With MACE-MPA-0 (machine-learned potential), we obtain for PdPt2Ti (P4mm) (on the lattice of TiCo2Pd) (remark: without LO-TO splitting) a maximum zone-center phonon frequency (no LO-TO splitting) of 322 1/cm.

Calculations on ZrBe12 (I4/mmm) with PET-OMat-S (machine-learned potential) (remark: without LO-TO splitting) yield a maximum zone-center phonon frequency (no LO-TO splitting) of 792 1/cm.

Calculations on RuSrS3 (Imma) with MACE-MPA-0 (machine-learned potential) (remark: doubtful: it relaxed to a cell whose proportions differ from the given one's by over 8%; without LO-TO splitting) yield a maximum zone-center phonon frequency (no LO-TO splitting) of 338 1/cm.

Calculations on a sheet of Sb2S3 with PET-MAD-S 1.6 (machine-learned potential) (remark: without LO-TO splitting) yield a maximum zone-center phonon frequency (no LO-TO splitting) of 278 1/cm.

Calculations on Co6NbTa (P4/mmm) with SevenNet-l3i5 (machine-learned potential) (remark: without LO-TO splitting) yield a maximum zone-center phonon frequency (no LO-TO splitting) of 269 1/cm.

Calculations on MgSrSe2 (R-3m) (+1.5% biaxial strain in the (0001) plane) with PBEsol+D3 (remark: without LO-TO splitting) yield a maximum zone-center phonon frequency (no LO-TO splitting) of 255 1/cm.

With Tersoff (force field), we obtain for SiGe (Pmma) (at 1.5 GPa) (remark: without LO-TO splitting) a maximum zone-center phonon frequency (no LO-TO splitting) of 524 1/cm. In experiments on Si0.5Ge0.5 (diamond-type random alloy, Fd-3m), the highest zone-centre phonon is 490 cm⁻¹ (film, 300 K, Raman scattering).

Calculations on MoW2Si6 (C222) (+3% biaxial strain in the (001) plane, other dimensions held) with PBEsol (remark: without LO-TO splitting) yield a maximum zone-center phonon frequency (no LO-TO splitting) of 399 1/cm.

With r²SCAN, we obtain for NbAlO4 (Pbcn) (+1.2% biaxial strain in the (001) plane) (remark: without LO-TO splitting) a maximum zone-center phonon frequency (no LO-TO splitting) of 842 1/cm.

Calculations on Hf2GeSiTe2 (P-4m2) with PET-MAD-S 1.6 (machine-learned potential) (remark: doubtful: it relaxed to a cell whose proportions differ from the given one's by over 8%; without LO-TO splitting) yield a maximum zone-center phonon frequency (no LO-TO splitting) of 292 1/cm.

Calculations on AlYO3 (R-3c) with r²SCAN (remark: without LO-TO splitting) yield a maximum zone-center phonon frequency (no LO-TO splitting) of 780 1/cm.

With PET-OMat-S+D3(BJ) (machine-learned potential), we obtain for a sheet of BP (remark: without LO-TO splitting) a maximum zone-center phonon frequency (no LO-TO splitting) of 962 1/cm.

With SevenNet-0 (machine-learned potential), we obtain for Sn2ZnMgO6 (R3) (remark: without LO-TO splitting) a maximum zone-center phonon frequency (no LO-TO splitting) of 585 1/cm.

With MACE-MPA-0 (machine-learned potential), we obtain for Cu5Co (P4/mmm) (remark: without LO-TO splitting) a maximum zone-center phonon frequency (no LO-TO splitting) of 231 1/cm.

Calculations on TiZrSr2O6 (P4/mmm) (at 5 GPa) with PBE (remark: without LO-TO splitting) yield a maximum zone-center phonon frequency (no LO-TO splitting) of 822 1/cm.

Calculations on ZnHgSe2 (P3m1) with Stillinger-Weber (force field) (remark: without LO-TO splitting) yield a maximum zone-center phonon frequency (no LO-TO splitting) of 321 1/cm.

With PBE+D3(BJ), we obtain for 2H-SnS2 (P-3m1) (-0.5% biaxial strain in the (0001) plane) (remark: without LO-TO splitting) a maximum zone-center phonon frequency (no LO-TO splitting) of 335 1/cm. Experimentally, unstrained SnS2 (P-3m1) has a highest zone-centre phonon of 339 cm⁻¹ (single crystal, room-temperature far-infrared reflectivity).

With SevenNet-l3i5+D3(BJ) (machine-learned potential), we obtain for HfSiC2 (R3m) (remark: without LO-TO splitting) a maximum zone-center phonon frequency (no LO-TO splitting) of 863 1/cm.

With MACE-MPA-0 (machine-learned potential), we obtain for TaBiSn2O6 (P4/mmm) (remark: without LO-TO splitting) a maximum zone-center phonon frequency (no LO-TO splitting) of 763 1/cm.

Calculations on Ga2Sr (P6/mmm) (-3% uniaxial strain along [1-100]) with PET-MAD-S 1.6 (machine-learned potential) (remark: without LO-TO splitting) yield a maximum zone-center phonon frequency (no LO-TO splitting) of 244 1/cm.

Calculations on ZrN (P6_3/mmc) (-3% biaxial strain in the (0001) plane) with PET-OMAD-S (machine-learned potential) (remark: without LO-TO splitting) yield a maximum zone-center phonon frequency (no LO-TO splitting) of 630 1/cm.

Calculations on AlGaNSb (P3m1) with PET-OMat-S (machine-learned potential) (remark: without LO-TO splitting) yield a maximum zone-center phonon frequency (no LO-TO splitting) of 732 1/cm.

Calculations on stannite-type CdCu2SiTe4 with PBEsol (remark: without LO-TO splitting) yield a maximum zone-center phonon frequency (no LO-TO splitting) of 352 1/cm.

Calculations on LaCu2In (Fm-3m) (-4.5% uniaxial strain along [111], other dimensions held) with WC (remark: without LO-TO splitting) yield a maximum zone-center phonon frequency (no LO-TO splitting) of 192 1/cm.

With PBE+D3(BJ), we obtain for PtZrSe4 (P2/c) (-1% biaxial strain in the (100) plane) (remark: without LO-TO splitting) a maximum zone-center phonon frequency (no LO-TO splitting) of 262 1/cm.

Calculations on Cd3S2Te (P3m1) (-3% biaxial strain in the (0001) plane, other dimensions held) with Stillinger-Weber (force field) (remark: without LO-TO splitting) yield a maximum zone-center phonon frequency (no LO-TO splitting) of 382 1/cm.

With r²SCAN, we obtain for Cd3F2Br4 (I4/mmm) (+2.4% biaxial strain in the (001) plane) (remark: without LO-TO splitting) a maximum zone-center phonon frequency (no LO-TO splitting) of 508 1/cm.

With LDA, we obtain for a sheet of MoWTe4 (remark: without LO-TO splitting) a maximum zone-center phonon frequency (no LO-TO splitting) of 291 1/cm.

With MACE-MPA-0 (machine-learned potential), we obtain for CoHfBe2 (Fm-3m) (remark: without LO-TO splitting) a maximum zone-center phonon frequency (no LO-TO splitting) of 510 1/cm.

With PBE, we obtain for BSb (F-43m) (remark: without LO-TO splitting) a maximum zone-center phonon frequency (no LO-TO splitting) of 582 1/cm.

Calculations on B2 MgAg (on the lattice of AgCd) with LDA (remark: without LO-TO splitting) yield a maximum zone-center phonon frequency (no LO-TO splitting) of 205 1/cm.

With PET-OMAD-S+D3(BJ) (machine-learned potential), we obtain for Ga4TeSeS2 (P3m1) (remark: without LO-TO splitting) a maximum zone-center phonon frequency (no LO-TO splitting) of 334 1/cm.